Ir3Rh (Pm-3m) by RPA@PBEsol (remark: doubtful: it includes the strain energy of another functional's geometry) -> formation energy -0.02 eV per atom
ordered CuIn0.5Al0.5O2 (#12) by DFT-r2SCAN (remark: doubtful) -> hole conductivity effective mass (directional harmonic mean) 3.235 m0
CaCu4P2 (#166) by DFT-PBEsol -> elastic stiffness constant C33 148.9 GPa, elastic stiffness constant C44 36.23 GPa, Poisson's ratio (Voigt–Reuss–Hill average) 0.346, longitudinal wave velocity of the polycrystalline aggregate 5.095 km s⁻¹, polycrystalline transverse sound velocity 2.470 km s⁻¹, Debye temperature Θ_D from the average sound velocity 340.1 K
Cu2LaLuO4 (#164) by mBEEF -> theoretical lowest direct bandgap 3.105 eV
Nb2Tl (#139) by DFT-PBEsol -> average DOS within approximately ±0.2 eV of the Fermi level 0.831 states/eV per atom, mean Fermi speed 3.398 10⁵ m/s
chalcopyrite AGS (#122), +3% biaxial strain in the (110) plane by DFT-HSE06 (remark: doubtful: two programs disagree under PBEsol) -> lattice constant c 10.78 Å [lab value: unstrained AgGaS2 (I-42d): c = 10.304 Å]
AcO6ScTe (#149) by DFT-PBEsol -> mean atomic volume 14.6 Å^3/atom
AsZn2 (#129) by DFT-PBEsol -> average DOS within approximately ±0.2 eV of the Fermi level 0.295 states/eV per atom, unscreened plasma energy averaged over polarisation directions 7.205 eV, ω_p (basal plane) 6.654 eV, intraband plasma frequency ω_p (E ∥ c) 8.196 eV, ρ_0λ averaged over transport directions 10.44 10⁻¹⁶ Ω m², in-plane ρ_0 × λ (⊥ c) 12.77 10⁻¹⁶ Ω m²
CuPt-ordered In0.5Ga0.5P by DFT-PBEsol -> theoretical lowest direct bandgap 0.658 eV [lab value: band gap = 1.85 eV (CuPt-ordered, 298 K, ordered alloy, smallest gap observed)]
Ba2O3Zn (#71) by DFT (LDA) -> formation energy -2.39 eV per atom
RbAsTe2 (R3m) by DFT-PBEsol -> lowest zone-center optical phonon frequency (negative if imaginary) 58.43 cm^-1
Ga2In (#227) by DFT-r2SCAN -> formation energy 0.14 eV per atom
In3NP2 (#119) by DFT-HSE06 -> theoretical lowest direct bandgap 0.338 eV
Li3S3ScTe3Y2 (#157) by MS2 -> mean atomic volume 25.5 Å^3/atom
ordered In0.5Ga0.5P0.25As0.75 (#160) by r2SCAN+D4 -> formation energy -0.37 eV per atom
Ni2PdGe (P4/mmm) by DFT-PBEsol -> elastic stiffness constant C13 167.0 GPa, elastic stiffness constant C33 283.6 GPa, elastic stiffness constant C44 109.9 GPa, Poisson's ratio (Voigt–Reuss–Hill average) 0.322, longitudinal wave velocity of the polycrystalline aggregate 5.609 km s⁻¹, polycrystalline transverse sound velocity 2.872 km s⁻¹
GaInS4Zn (#82) by DFT-r2SCAN -> lowest zone-center optical phonon frequency (negative if imaginary) 91.58 cm^-1, relative permittivity ε_r (electronic contribution, averaged over directions) 5.538, polarization-averaged long-wavelength refractive index 2.353, birefringence n_∥ − n_⊥ relative to the optic axis -0.032
GaMgP (#129) by DFT-r2SCAN (remark: without LO-TO splitting) -> highest optical phonon frequency at Γ 364 cm^-1
CHfSeZr (#186) by OFR2 -> mean atomic volume 15.9 Å^3/atom
Cs2KRbAu2P2 (Pm) by DFT-r2SCAN -> ρ_calc 5.388 g/cm3, nearest-neighbor distance averaged over all atoms 2.962 Å, lattice parameter a 6.310 Å, b-axis length 6.502 Å, lattice constant c 6.734 Å, β (conventional cell) 109.3 degrees
CuPt2W (#123) by rev-vdW-DF2 -> lowest zone-center optical phonon frequency (negative if imaginary) 98.25 cm^-1
yttrium monoaluminate (#167) by DFT-PBEsol -> mean atomic volume 10.0 Å^3/atom [lab value: YAlO3 (P63/mmc): volume = 12.34 Å³/atom (diffraction)]
Ca2N4SeSr6 (#160), -0.8% biaxial strain in the (0001) plane by DFT-HSE06 -> lattice strain Δd/d_0 of the (0001) planes 0.516 %
Si4TaTi (#8) by DFT-r2SCAN -> formation energy -0.04 eV per atom
AlCHfTa (#187), on the lattice of TiTaAlC by LAK -> theoretical band gap 0.00 eV
Cd2Zn4Se3Te3 (P3m1) by Stillinger-Weber (force field) -> lowest zone-center optical phonon frequency (negative if imaginary) 29.69 cm^-1
Ga2Al3N5 (Imm2), at 20 GPa by DFT-r2SCAN (remark: without LO-TO splitting) -> highest optical phonon frequency at Γ 866 cm^-1
AsBaCdH (#129) by DFT-PBEsol -> conduction-band effective mass 0.23 m0
2H-WSe2 (P63/mmc), at 1.5 GPa by PET-OMAD-S+D3(BJ) (machine-learned potential) -> mean atomic volume 18.4 Å^3/atom [lab value: WSe2 (P63/mmc) at ambient pressure: volume = 20.26 Å³/atom (diffraction)]
Ag3O2 (#166) by AM05 -> mean atomic volume 15.9 Å^3/atom
Ba2ScO3F (P4/nmm) by HSEsol -> theoretical band gap 4.97 eV
MgPbSe2 (#164) by DFT-PBEsol -> conduction-band effective mass 0.26 m0